Simulation summary

rock-salt TiC in Fm-3m, +2% biaxial strain in the (111) plane
functional: DFT-PBEsol
density of states at the Fermi level: 0.156 states/eV per atom
energy relative to the unstrained cell: 12.70 meV/atom
mean in-plane stress, positive in tension: 10.18 GPa

AlGaN2 in Cm
functional: DFT-PBEsol
shortest distance from Ga to its first shell of neighbours: 1.934 Å
longest distance from Ga to its first shell of neighbours: 1.962 Å

FeSm2Ge3 in P6/mmm
functional: DFT-PBE
lattice constant a: 8.390 Å
lattice constant c: 4.125 Å

wurtzite BeSe
functional: MACE-MPA-0 (machine-learned potential)
formation energy: -0.8 eV per atom

TiWO5 in Amm2
functional: MACE-MPA-0 (machine-learned potential)
volume: 14 Å³ per atom

ScSb3Se3Te3 in R3m
functional: optB88-vdW
remark: doubtful: it includes the strain energy of another functional's geometry
formation energy: -0.5 eV per atom

Mg3Cd3SeTe5 in P3m1
functional: DFT-PBE
volume: 34 Å³ per atom

Mo4SSe7 in Cm, (100) biaxial strain, ε = +2.4%
functional: PBE+D3(BJ)
longest distance from Mo to its first shell of neighbours: 2.554 Å
strain normal to the (100) plane: -0.944 %

Mn5Si3-type Nb5Si3, (11-20) biaxial strain, ε = -3%
functional: DFT-r2SCAN
energy relative to the unstrained cell: 34.53 meV/atom
mean in-plane stress, positive in tension: -11.29 GPa

marcasite-type RuP2 in Pnnm
functional: AM05
volume: 14 Å³ per atom
measured: volume = 14.42 Å³/atom (diffraction)

WNbSSe3 in P3m1
functional: GFN1-xTB (tight binding)
remark: doubtful: it relaxed to a cell whose proportions differ from the given one's by over 8%; without LO-TO splitting
highest zone-center phonon frequency: 329 cm⁻¹

Mg2EuSb2 in P-3m1, at 6 gigapascals
functional: PBEsol+U
remark: doubtful
density of states within about 0.2 eV of the Fermi level: 0.017 states/eV per atom

SnHgCe in P6_3mc
functional: DFT-PBEsol
spin polarisation near the Fermi level: 66.94 %
largest spin moment on one atom: 0.857 μB

BiSb in Fm-3m
functional: PBE+D3(BJ)
volume: 31 Å³ per atom

BaCaF2Cl2 in P4mm, +1.6% uniaxial strain along [001], other dimensions held
functional: PBE+D3
theoretical band gap: 5.3 eV

SnGeSiN4 in Pm, (001) biaxial strain, ε = +2%
functional: DFT-PBE
volume: 14 Å³ per atom

CrTaN2 in P4/mmm
functional: optB86b-vdW
density of states within about 0.2 eV of the Fermi level: 0.444 states/eV per atom
mean Fermi velocity: 6.218 10⁵ m/s
spin polarisation near the Fermi level: 3.95 %
largest spin moment on one atom: 2.401 μB

ZnCdGe4O10 in Amm2, (001) biaxial strain, ε = -1.6%
functional: DFT-PBEsol
longest distance from Zn to its first shell of neighbours: 2.283 Å
strain normal to the (001) plane: 2.026 %

NaCl-type LaS
functional: DFT (LDA)
bulk modulus: 96 GPa
measured: bulk modulus = 89 GPa

vacancy-ordered double perovskite SnRb2Cl6 in Fm-3m, -3% axial strain in the [110] direction
functional: AM05
energy relative to the unstrained cell: 1.610 meV/atom
uniaxial stress, positive in tension: -0.601 GPa

WS2 in P6_3/mmc, (0001) biaxial strain, ε = +1.5%
functional: DFT-HSE06
theoretical band gap: 1.4 eV
measured: unstrained WS2 (2H, P63/mmc): band gap = 1.3 eV (bulk)

As4P3Cl3 in Pc, (001) biaxial strain, ε = +0.75%
functional: PBE+D3(BJ)
lattice constant a: 3.709 Å
lattice constant b: 10.04 Å
lattice constant c: 13.25 Å
density: 3.443 g/cm³
mean distance to the nearest neighbour: 2.310 Å
shortest distance from Cl to its first shell of neighbours: 2.246 Å

AlTlSe2 in I4/mcm
functional: DFT-HSE06
theoretical smallest direct gap: 0.813 eV

In8O8STe3 in P4/mmm
functional: MACE-MPA-0 (machine-learned potential)
remark: without LO-TO splitting
highest zone-center phonon frequency: 543 cm⁻¹